AlTiRu (No. 107) by HISS => volume 14 Å³/atom
InAsS (No. 11), +2.4% uniaxial strain parallel to [100] by r²SCAN => volume 23 Å³/atom
Cu2Sc2Sr3O5S2 (No. 139) by HSE => volume 15 Å³/atom [experiment: volume 15.42 Å³/atom (diffraction)]
GaAu2Y3 (No. 123), +0.75% uniaxial strain parallel to [100] by r²SCAN => volume 23 Å³/atom
post-perovskite magnesium metagermanate (No. 63), -1% isotropic strain within the (010) plane by GGA-PBEsol => volume 9 Å³/atom [experiment: unstrained MgGeO3 (C2/c): volume 10.88 Å³/atom (293 K, diffraction)]
PtY2P (No. 38) by DFT-LDA => volume 20 Å³/atom
NbNi2 (Cmcm) by GGA-PBEsol => volume 13 Å³/atom
sinoite (disilicon dinitride oxide) by mBEEF => volume 12 Å³/atom [experiment: volume 11.82 Å³/atom (diffraction)]
GaAg2SrSi (No. 107) by r²SCAN => volume 21 Å³/atom
ilmenite-type calcium stannate, +1% isotropic strain within the (0001) plane by GGA-PBEsol => volume 13 Å³/atom [experiment: unstrained CaSnO3 (R-3): volume 13.29 Å³/atom (diffraction)]
Sn2Al3CoY3 (No. 189) by optB88-vdW => volume 21 Å³/atom
ordered GaP0.6Sb0.4 (No. 160) by r²SCAN => volume 24 Å³/atom
Sb2SO6 (C2/c) by MACE-MPA-0+D3(BJ) (machine-learned potential) => volume 14 Å³/atom
MnB4 (Pnnm) by GGA-PBEsol => volume 7 Å³/atom [experiment: MnB4 (C2/m): volume 7.33 Å³/atom (diffraction)]
ordered In0.5Ga0.5Se (No. 166) by WC => volume 22 Å³/atom
ThCr2Si2-type Ir2GdSi2, +1% isotropic strain within the (001) plane by PET-OMat-S (machine-learned potential) => volume 17 Å³/atom
vacancy-ordered double perovskite cesium hexabromostannate by GGA-PBEsol => volume 35 Å³/atom
In2CdSiO6 (No. 146), +1.5% isotropic strain within the (0001) plane by GGA-PBEsol => volume 12 Å³/atom
AlYO2S (No. 99) by r²SCAN => volume 15 Å³/atom
WVP2 (No. 164) by GGA-PBEsol => volume 14 Å³/atom
ordered GeS0.4Se0.6 (No. 139) by HSE => volume 21 Å³/atom
AlNb3C (No. 221) by OFR2 => volume 16 Å³/atom
Al2S2ClBr (No. 8), -1.2% isotropic strain within the (010) plane by r2SCAN+D3(BJ) => volume 24 Å³/atom
Cd4Sr4SiGe3 (No. 107) by HISS+SOC => volume 26 Å³/atom
Zn6S5O (No. 6) by MACE-MPA-0 (machine-learned potential) => volume 19 Å³/atom
InGa2Al3As4Bi2 (No. 8) by MACE-MPA-0 (machine-learned potential) => volume 28 Å³/atom
ZnPt2Au (No. 123) by HSE => volume 15 Å³/atom
NiPtW (No. 129) by r²SCAN => volume 14 Å³/atom
MgOsO4 (P2/c) by HSE => volume 11 Å³/atom
CsIO3 (R3m) by r²SCAN => volume 21 Å³/atom [experiment: volume 20.37 Å³/atom (296 K, diffraction)]
Sr2Sb2O2S3 (No. 12), -2.4% isotropic strain within the (001) plane by GGA-PBEsol => volume 21 Å³/atom
GaInAlBAs4 (No. 6) by r2SCAN+D3(BJ)-ATM => volume 21 Å³/atom